{"formula": "Ru", "xc": "PBEsol", "atomic volume [Å³/atom]": 13, "measured": "volume = 13.57 Å³/atom (diffraction)"}
{"formula": "tetragonal CoAgAl", "sg": "I4mm", "xc": "PBE", "atomic volume [Å³/atom]": 14}